Computed values

YMnGe [Pnma, #62] was studied in GGA-PBE, where its total magnetic moment per atom equals 0.00 μB/atom.
Within PET-MAD-S 1.6+D3(BJ) (machine-learned potential), ordered In₀.₇₅Ga₀.₂₅Se [P3m1, #156] (biaxially strained by +0.5% in the (0001) plane) is found to have a volume per atom of 28.3 Å3/atom.
Within SCAN, AgCuAl₂Se₄ [I4̄, #82] is found to have a theoretical lowest direct bandgap of 1.407 eV.
Ge2HfZrO6 [P4/mmm] was studied in GGA-PBEsol, where its theoretical Eg equals 1.41 eV.
ordered In₀.₅Ga₀.₅Se₀.₇₅Te₀.₂₅ [P3m1, #156] was studied in SevenNet-0+D3(BJ) (machine-learned potential), where its volume per atom equals 28.3 Å3/atom.
Within GFN1-xTB (tight binding), PdNi₃Si₄ [Pm, #6] (remark: doubtful: it relaxed to a cell whose proportions differ from the given one's by over 8%) is found to have an arithmetic mean of the Voigt and Reuss shear moduli of 26.99 GPa and a Young's modulus (Voigt–Reuss–Hill average) of 74.33 GPa.
Within r²SCAN, Mn₃PtN [P4̄m2, #115] is found to have a volume per atom of 12.5 Å3/atom. In experiments on Mn3PtN (Pm-3m), the volume is 12.53 Å³/atom (diffraction).
ordered CdS₀.₅Se₀.₅ [P4/mmm, #123] (ε_[001] = -0.8%, uniaxial) was studied in HSEsol, where its theoretical lowest direct bandgap equals 1.406 eV.
Within PBE+D3(BJ), MoSSe [Cm] (at 0.5 GPa) is found to have a distance from selenium to the furthest atom in its first coordination sphere of 2.528 Å and a volumetric change of -0.998 %.
Within GGA-PBEsol, Mg₄ZrSnO₈ [F4̄3m, #216] is found to have a theoretical Eg of 2.58 eV.
Within PBE+U, DyGdNi₂B₈ [I4/mmm, #139] is found to have a volume per atom of 10.1 Å3/atom.
Zr₂FePt₃ [R3̄m, #166] was studied in optB88-vdW (remark: doubtful), where its electronic density of states near the Fermi level (within about 0.2 eV) equals 1.319 states/eV per atom.
Within PET-OMat-S (machine-learned potential), ordered GaSb₀.₂₅As₀.₅P₀.₂₅ [P4̄2m, #111] is found to have a formation energy from the elements of -0.27 eV/atom.
Ga2AlAs3 [P3m1] was studied in r²SCAN, where its volume per atom equals 22.8 Å3/atom.
A two-dimensional (2D) nanosheet of GaSe was studied in HSE03, where its IP equals 6.24 eV.
ordered PbTi₀.₅Zr₀.₅O₃ [Pmm2, #25] was studied in SevenNet-0 (machine-learned potential), where its formation energy from the elements equals -2.40 eV/atom.
Within GGA-PBEsol, Li₂CuMn₃O₈ [R3m, #160] is found to have a theoretical Eg of 0.00 eV.
MgZn2-type ScRe₂ was studied in GGA-PBE, where its density ρ equals 13.34 g/cm^3, its average distance from each atom to its closest neighbor equals 2.745 Å, its a equals 5.288 Å, its lattice parameter c equals 8.584 Å and its avg. NN distance at the Sc site (16 neighbors) equals 3.124 Å. When it is measured, a = 5.271, c = 8.592 Å (diffraction).
EuBi3 [P4/mmm] (+1.5% biaxial strain in the (001) plane) was studied in r²SCAN, where its volume per atom equals 31.4 Å3/atom.
Within GGA-PBE, Mg₄InNbO₈ [I4̄, #82] is found to have a volume per atom of 14.1 Å3/atom.
ordered Si₀.₅Ge₀.₂₅Sn₀.₂₅ [P3m1, #156] (at a pressure of 4 GPa) was studied in MACE-MPA-0 (machine-learned potential), where its volume per atom equals 23.5 Å3/atom.
Zr₂Al [I4/mcm, #140] (+1.6% equibiaxial strain in (001), other strain components zero) was studied in PET-OMat-S (machine-learned potential), where its energy difference ΔE with respect to the unstrained lattice equals 6.228 meV per atom and its average of the two in-plane principal stresses (tension taken as positive) equals 2.896 GPa.
Within MACE-MPA-0 (machine-learned potential), TlCu7O4 [C2/m] is found to have an arithmetic mean of the Voigt and Reuss shear moduli of 7.87 GPa, a Young's modulus (Voigt–Reuss–Hill average) of 22.79 GPa, a Poisson's ratio νH in the Hill approximation of 0.448, an aggregate compressional wave velocity VP of 3.537 km s⁻¹, a S-wave velocity of the polycrystalline material of 1.091 km s⁻¹ and a θD^el of 150.3 K.
Within GGA-PBEsol, CuZrH₆ [R3̄m, #166] is found to have a theoretical Eg of 0.00 eV.
Within DFT-LDA, a sheet of Zr2SSe3 is found to have an IP of 6.57 eV.
PrFe₂GaSn [I4mm, #107] was studied in DFT-LDA (remark: 4f moments left out), where its total magnetic moment per atom equals 0.57 μB/atom.
LiFeF₄ [I4₁/amd, #141] was studied in GGA-PBE (remark: not the ground state), where its volume per atom equals 11.8 Å3/atom.
laitakarite (Bi4Se3) [R-3m] (+1% biaxial strain in the (11-20) plane) was studied in GFN1-xTB (tight binding), where its energy difference ΔE with respect to the unstrained lattice equals 2.105 meV per atom and its average of the two in-plane principal stresses (tension taken as positive) equals 1.166 GPa.
Within r²SCAN, Ta₂Nb₃VN₆ [P3m1, #156] (ordered, space group P3m1, 5% unlike pairs) is found to have a density ρ of 10.22 g/cm^3, an average distance from each atom to its closest neighbor of 2.195 Å, an a of 2.921 Å and a lattice parameter c of 34.10 Å.
Within r2SCAN+D3(BJ), ZnO [P6₃/mmc, #194] is found to have a ΔE relative to the ZB phase of 289.0 meV per atom.
A two-dimensional (2D) nanosheet of NbMoSe₄ was studied in GGA-PBEsol, where its WF equals 5.53 eV.
A sheet of Sb2SeTe2 (+1% biaxial strain in its plane) was studied in HSE06@PBE (remark: doubtful), where its theoretical lowest direct bandgap equals 1.289 eV.